rhombohedral BaTiO<sub>3</sub> in R3m was studied in GGA-PBE, where its volume equals 13.7 Å³ per atom. Measurements on BaTiO3 (R3m) find a volume of 12.84 Å³/atom (diffraction).

Within GGA-PBEsol, YAlO<sub>3</sub> in R-3c (under uniaxial strain of -2.4% in the [0001] direction) (remark: without LO-TO splitting) is found to have a highest zone-center phonon of 778 cm⁻¹.

Within r²SCAN, PbPd2O3 in Cmmm (at 12 GPa) is found to have a lattice constant a of 4.076 Å, a lattice constant b of 12.15 Å, a lattice constant c of 3.143 Å, a density of 9.985 g/cm³, a mean distance to the nearest neighbour of 2.110 Å and a shortest distance from Pb to its first shell of neighbours of 2.574 Å.

Within GGA-PBEsol, Y<sub>3</sub>ReB<sub>7</sub> in Cmcm (under biaxial strain of -1.6% in the (001) plane) is found to have a volume of 11.3 Å³ per atom. Experimentally, unstrained Y3ReB7 (Cmcm) has a volume of 11.98 Å³/atom (diffraction).

A sheet of ZrSnSSe3 (+3.6% uniaxial strain along a shortest lattice vector) was studied in vdW-DF-C09, where its uniaxial stress, positive in tension equals 1.638 N/m.

Within PET-MAD-S 1.6 (machine-learned potential), SiTi in Fm-3m (under biaxial strain of -1.5% in the (001) plane) is found to have a volume of 15.7 Å³ per atom.

Within r²SCAN+rVV10, NbOs2Al in Fm-3m is found to have a formation energy of -0.54 eV per atom.

Zn<sub>2</sub>In<sub>2</sub>O<sub>5</sub> in P6<sub>3</sub>/mmc (under biaxial strain of +3% in the (0001) plane) was studied in MACE-MPA-0 (machine-learned potential), where its volume equals 14.0 Å³ per atom.